{"formula": "CdBe2S2Se", "sg": "Imm2, No. 44", "case": "[100] axis strained uniaxially by -0.8%", "xc": "r2SCAN", "total (electronic + ionic) dielectric constant": 9}
{"formula": "Ta3Tl", "sg": "P4/mmm, No. 123", "xc": "PBEsol", "density of states within about 0.2 eV of the Fermi energy [states/eV per atom]": 0.516, "Fermi velocity averaged over the Fermi surface [10⁵ m/s]": 3.789}
{"formula": "CaSc2SnO6", "sg": "R3, No. 146", "xc": "r2SCAN+D3(BJ)", "average electron effective mass [m_0]": 0.59}
{"formula": "YHgNS", "sg": "R-3m, No. 166", "xc": "PET-OMat-S+D3(BJ) (machine-learned potential)", "remark": "doubtful: the cell is unstable against strain in DFT", "G_Hill [GPa]": 17.31, "E_VRH [GPa]": 46.24, "stiffness matrix element C11 [GPa]": 88.57, "stiffness matrix element C12 [GPa]": 26.01, "stiffness matrix element C13 [GPa]": 29.52, "stiffness matrix element C33 [GPa]": 75.66}
{"formula": "CsK2I3", "sg": "P-3m1, No. 164", "case": "constrained to the RbK2I3 lattice", "xc": "vdW-DF", "computed band-gap energy [eV]": 4.0}
{"formula": "CaSn4Se3S2", "sg": "Cm", "xc": "PBEsol", "volume per atom [A^3/atom]": 25}
{"formula": "CsRb3Tl2In2Te4", "sg": "Pm", "xc": "r2SCAN", "volume per atom [A^3/atom]": 43}
{"formula": "ZnTa2O6", "sg": "Imm2", "xc": "MACE-MPA-0 (machine-learned potential)", "ΔHf [eV atom⁻¹]": -2.7}
{"formula": "cubic Sr2Si", "sg": "Fm-3m", "xc": "r2SCAN", "volume per atom [A^3/atom]": 37, "observed": "Sr2Si (Pnma): volume = 33.35 Å³/atom (diffraction)"}
{"formula": "Ti2Au2C", "sg": "R-3m, No. 166", "xc": "HSE12s+SOC", "computed band-gap energy [eV]": 0.0}
{"formula": "MgBeCd4Se2Te4", "sg": "C2, No. 5", "xc": "HSE06", "computed band-gap energy [eV]": 1.9}
{"formula": "beta-HfMo2O8", "case": "(001) in-plane biaxial strain of -2%", "xc": "r2SCAN+rVV10", "elastic strain energy [meV atom⁻¹]": 7.484, "mean in-plane normal stress in the tension-positive convention [GPa]": -4.877}